With GW (G0W0 from PBE), we obtain for hexagonal bismuth tellurochloride (space group No. 186) (+1.5% strain along [0001], no Poisson relaxation) a theoretical min. direct gap of 1.944 eV. In experiments on unstrained BiTeCl (polar hexagonal layered, P63mc), the band gap is 0.7 eV (optical spectroscopy).

Calculations on a two-dimensional structure of SnPt2S2Te3Se with DFT (PBEsol) yield a hole effective mass (harmonic mean over directions) of 0.811 m_e.

With PET-OMAD-S (machine-learned potential), we obtain for trigonal ordered Sn0.25Ge0.75 (space group No. 164) (ε_biax = +3% in the (0001) plane) a min. optical phonon freq. at Γ (imag. as negative) of 32.88 cm-1.

Calculations on InAl3O6 (space group Cm) (-1% biaxial strain in the (001) plane) with PBE+D3(BJ) yield an electron effective mass of 0.35 m_e.

Calculations on orthorhombic TiMn5Sn2 (space group No. 38) with PET-OMat-S (machine-learned potential) (remark: without LO-TO splitting) yield a highest optical phonon frequency at Γ of 283 cm-1.

Calculations on trigonal ZrSn3O8 (space group No. 156) with PBE+U yield a theoretical energy band gap of 1.60 eV.

With PBE0@PBE, we obtain for trigonal ZrSn3Se8 (space group No. 164) a theoretical min. direct gap of 2.021 eV.

Calculations on Cs2PdC2 (space group P-3m1) (at 2 GPa) with PET-OMat-S (machine-learned potential) yield a min. optical phonon freq. at Γ (imag. as negative) of 27.05 cm-1.

With r2SCAN meta-GGA, we obtain for trigonal SnGeSi4 (space group No. 156) a transverse elastic wave velocity in the polycrystal of 3.873 km/s and an elastic Debye temperature θ_D of 449.7 K.

With DFT (PBEsol), we obtain for orthorhombic PbCuOS (space group No. 47) a volume of 17.5 Å^3/atom.

Calculations on trigonal GeSSe (space group No. 156) with PBE+D3(BJ) yield a Hill shear modulus of 22.67 GPa, an E_Hill of 57.20 GPa, an elastic constant C11 of 129.0 GPa, an elastic constant C12 of 43.25 GPa, an elastic constant C13 of 16.60 GPa and an elastic constant C33 of 34.12 GPa.

Calculations on Sb (space group Pm-3m) with PET-OMAD-S (machine-learned potential) yield a volume of 28.7 Å^3/atom. Measurements on it find a volume of 31.55 Å³/atom (diffraction).

Calculations on Ca4As2S (space group P3m1) with DFT (PBE) (remark: doubtful) yield an electronic density of states near the Fermi level (within about 0.2 eV) of 0.520 states/eV per atom.

Calculations on rhombohedral HgGeSbBi (space group No. 160) with DFT (PBE) yield a theoretical energy band gap of 0.00 eV.

With r2SCAN meta-GGA, we obtain for a two-dimensional structure of ordered In0.5Ga0.5S (remark: doubtful) an ionization potential of 6.78 eV.

With mBJ, we obtain for rhombohedral YLiH2F2 (space group No. 160) a theoretical energy band gap of 5.55 eV.

Calculations on tetragonal ordered Sn0.3Si0.7 (space group No. 119) (-1.5% [001] uniaxial strain) with r2SCAN meta-GGA yield an a of 4.075 angstrom, a lattice constant c of 28.71 angstrom, a ρ of 3.851 g/cm3, a mean distance to the closest neighbouring atom of 2.465 angstrom, a shortest Si nearest-neighbour distance of 2.400 angstrom and a maximum first-shell bond length around silicon of 2.554 angstrom.

Calculations on hexagonal ordered MnSe0.5Te0.5 (space group No. 187) with PET-OMat-S (machine-learned potential) yield a Hill shear modulus of 21.05 GPa, an E_Hill of 51.52 GPa, an elastic constant C11 of 58.70 GPa, an elastic constant C12 of 16.31 GPa, an elastic constant C13 of 17.74 GPa and an elastic constant C33 of 58.88 GPa.

With MACE-MPA-0 (machine-learned potential), we obtain for monoclinic Ni3Sb2PBr (space group No. 5) a ΔE_f of -0.17 eV per atom.

Calculations on orthorhombic ordered Hf0.75Ti0.25O2 (space group No. 38) with r2SCAN meta-GGA yield a volume of 10.7 Å^3/atom.

Calculations on monoclinic ordered Cd0.5Mg0.5S (space group No. 8) with DFT (PBEsol) yield a ΔE_f of -1.02 eV per atom.

Calculations on alpha-cadmium sulfate with DFT (PBE) yield a volume of 13.1 Å^3/atom. In the lab, it shows a volume of 12.12 Å³/atom (diffraction).

Calculations on rhombohedral Li2TaNbO6 (space group No. 146) (under 8 GPa pressure) with DFT (PBE) yield a theoretical energy band gap of 3.56 eV.

With DFT (PBE), we obtain for orthorhombic Hf2ZrSnO8 (space group No. 65) an electron effective mass of 0.60 m_e.

With DFT (PBE), we obtain for a two-dimensional structure of Mo3SSe5 a theoretical min. direct gap of 1.484 eV.

Calculations on trigonal GeGa4Te7 (space group No. 164) (-1% [1-100] uniaxial strain) with rev-vdW-DF2 yield an average Poisson strain of 0.502 %.

Calculations on Dy3Mn6NiC2 (space group R-3m) with DFT (PBE) yield a volume of 13.9 Å^3/atom.

Calculations on monoclinic In6PAs5 (space group No. 8) with r2SCAN meta-GGA yield a shortest As nearest-neighbour distance of 2.632 angstrom and a maximum first-shell bond length around arsenic of 2.650 angstrom.

With DFT (PBE), we obtain for tetragonal Ba2ScTaO6 (space group No. 123) (ε_biax = -2.4% in the (001) plane) (remark: doubtful) a low-frequency dielectric constant of 83.6.

Calculations on orthorhombic Cd3Hg3Zn2Se8 (space group No. 35) (ε_biax = +0.8% in the (001) plane) with r2SCAN meta-GGA yield a theoretical energy band gap of 0.45 eV.

With rev-vdW-DF2, we obtain for HgBr (space group I4/mmm) (on the lattice of HgI) a theoretical energy band gap of 2.14 eV.

Calculations on monoclinic In3AlP2As2 (space group No. 8) (ε_biax = +2% in the (001) plane) with DFT (PBEsol) yield an electron effective mass of 0.04 m_e.